Simulation summary

Sc3In2Al2N7 [R3m] by PET-OMAD-S (machine-learned potential) (remark: without LO-TO splitting) => highest optical phonon frequency at Γ 679 1/cm
Sr5BiPO2 [Cm, no. 8] by HSE06 hybrid DFT => calculated bandgap energy 1.66 eV
Mn2AlAu [P4/mmm, no. 123], lattice parameters set to Mn2AlZn values by v2-sregTM => total magnetic moment per atom 1.32 Bohr magnetons per atom
C3H20N4Se10 [Fmm2, no. 42] by rVV10 => electron effective mass m* 0.99 mₑ
NiCuH6 [R-3] by DFT (PBEsol) => mean atomic volume 6.4 Å³/atom
In3Al3P5Sb [P3m1, no. 156] by GFN1-xTB (tight binding) => mean atomic volume 24.2 Å³/atom
C12H8N2Te4 [P-1, no. 2], biaxial ε∥ = +2%, (001) plane by HSE06+D3(BJ) => calculated bandgap energy 0.00 eV
NiAs-type ScTe, -1.6% strain applied along the [11-20] axis by MACE-MPA-0 (machine-learned potential) => mean atomic volume 25.4 Å³/atom
PbCO3 [Pmmn, no. 59] by HSE06 hybrid DFT => calculated bandgap energy 4.84 eV [expt.: PbCO3 (Pnma): band gap 4.4 eV]
Mg2Mn2S3Se [Cm, no. 8], +3% strain applied along the [001] axis by r2SCAN meta-GGA => total magnetic moment per atom 0.00 Bohr magnetons per atom
Ti3NbC2N2 [R-3m] by PET-MAD-S 1.6 (machine-learned potential) => lowest optical-branch frequency at the BZ center (negative for an imaginary mode) 143.2 1/cm
ordered HgSe0.8Te0.2 [R3m, no. 160], biaxial ε∥ = +1.5%, (0001) plane by DFT (PBEsol) => mean atomic volume 30.6 Å³/atom
MnNi2 [Cmcm, no. 63] by MEAM (force field) (remark: not the ground state) => isotropic shear modulus μ (Hill approximation) 70.40 GPa, E_VRH 186.5 GPa, VRH Poisson's ratio 0.325, longitudinal wave speed cL in a polycrystal 5.707 km s⁻¹, polycrystalline shear wave velocity 2.909 km s⁻¹, Debye temperature (elastic) 430.4 K
MgSmPd4In2 [R-3m, no. 166] by MACE-MPA-0 (machine-learned potential) => compression modulus 92 GPa
CH3N3O2Se [P-1], at 2 GPa by rVV10 (remark: without LO-TO splitting) => highest optical phonon frequency at Γ 3112 1/cm
Mn3FeB3C [Pm, no. 6], biaxial ε∥ = +2.4%, (001) plane by HSE06 hybrid DFT (remark: doubtful: it relaxed to a cell whose proportions differ from the given one's by over 8%) => calculated bandgap energy 0.00 eV
AlB2N3 [P63/m, no. 176] by r²SCAN+rVV10 => calculated bandgap energy 3.36 eV
Rb2K2Ag2AsP [P1, no. 1], P1-ordered, unlike-pair fraction 67% by MACE-MPA-0 (machine-learned potential) => enthalpy of formation -0.35 eV per atom
Sc2TaNbO8 [Pnc2], -1.2% biaxial strain in the (001) plane by r2SCAN meta-GGA => unit cell dimension a 4.968 Å, b 4.480 Å, lattice parameter c 12.32 Å, density 5.956 g cm⁻³, average nearest-neighbor distance 1.958 Å, shortest Nb–neighbor distance in the first coordination shell 1.889 Å
thiourea (CH4N2S) [Pnma, no. 62] by PET-OMAD-S+D3(BJ) (machine-learned potential) (remark: without LO-TO splitting) => highest optical phonon frequency at Γ 3366 1/cm [expt.: highest zone-centre phonon 3377 cm⁻¹ (powder, FTIR transmission)]
Ca2RuO4 [Cmce, no. 64], 16 GPa by DFT (PBEsol) => density of states within about 0.4 eV of the Fermi energy 0.400 states/eV per atom, spin polarisation near the Fermi level -5.04 %, maximum local spin moment 0.644 μ_B [expt.: Ca2RuO4 (S-Pbca (insulating)) at ambient pressure: ordered moment 1.3 μB (for Ru, neutron powder diffraction)]
Ge2Sn2STe3 [P4/mmm, no. 123] by vdW-DF2 => enthalpy of formation -0.21 eV per atom
VNi [P4/nmm, no. 129] by HSE06 hybrid DFT (remark: doubtful: it includes the strain energy of another functional's geometry) => enthalpy of formation -0.13 eV per atom
Ru2HfVN4 [R3m] by AM05 => density of states within about 0.2 eV of the Fermi energy 0.457 states/eV per atom, spin polarisation near the Fermi level 78.96 %, maximum local spin moment 0.959 μ_B